Al7P3Sb2As2 (P1, triclinic) by PBE+D3 (remark: doubtful) → average electron effective mass 0.33 m0
TiSi (titanium monosilicide) (Cmmm, orthorhombic), (100)-oriented surface, 10.9 Å film by PBE → electron work function 3.83 eV
PbLi2Sn (Fm-3m, cubic), (110)-oriented surface, 9.9 Å film by PBE → surface energy γ 0.45 J m-2
1T-platinum diselenide by PBE+D3(BJ) → cell volume per atom 19.7 Å³/atom; vs experiment: volume = 20.18 Å³/atom (diffraction)